DFT results

Zn3SeTe2(010) surface (Cc), 12.6 Å thin film by HISS+SOC → calculated minimum vertical band gap 2.610 eV
Ti4Rh2Pt2Cu3AgAl4 (I-42m) by r2SCAN+SOC → formation energy from the elements -0.68 eV per atom
Ca2AgAl7 (P4mm) by MS-PBEl → near-Fermi-level density of states (DOS, window half-width ≈ 0.4 eV) 0.238 states/eV per atom
KAs4O6Br (P6/mmm), neutral As vacancy, 36-atom cell, from the pure elements by r2SCAN → E_form 6.20 eV
Zr3In(10-10) surface (P63/mmc), 10.8 Å thin film by PBEsol → near-Fermi-level density of states (DOS, window half-width ≈ 0.2 eV) 0.969 states/eV per atom
CoPt4Cu7 (P2/m) by r2SCAN → near-Fermi-level density of states (DOS, window half-width ≈ 0.4 eV) 0.478 states/eV per atom, electron spin polarization in an energy window around E_F -13.47 %, maximum site-projected spin moment 2.182 Bohr magnetons, mixing enthalpy with respect to Cmmm Co5Cu7 and Cmmm Pt5Cu7 -45.64 meV per atom
4H-Ag (P63/mmc) by r2SCAN → lattice parameter a 2.910 Å, lattice parameter c 9.448 Å; vs expt.: a = 2.886, c = 10 Å (diffraction)
ZrAg2In(110) surface (Fm-3m), 7.1 Å thin film by LDA → near-Fermi-level density of states (DOS, window half-width ≈ 0.2 eV) 0.710 states/eV per atom